| formula | space group | method | charge-transfer energy from the filled bands to the 4f shell [eV] | valence of the lanthanide in the Hubbard-I limit |
|---|---|---|---|---|
| EuCuO2 | R-3m | the Hubbard-I limit (on PBEsol, with multiplets scaled to measurement) | 2.33 | 3 |
| CsEu₂F₇ | Cmmm | the Hubbard-I limit (on PBEsol, with multiplets scaled to measurement) | 5.03 | 3 |